Calculated properties

altaite (lead(II) telluride) by LDA → mean atomic volume 32.5 Å3/atom [expt.: volume = 33.36 Å³/atom (120 K, diffraction)]
PbGa5P4 in R3m by LDA → volumetric mass density 5.333 g/cc, average nearest-neighbor distance 2.365 Å, a-axis lattice constant 3.845 Å, cell length c 49.59 Å, mean distance between the lead site and the 4 closest atoms 2.657 Å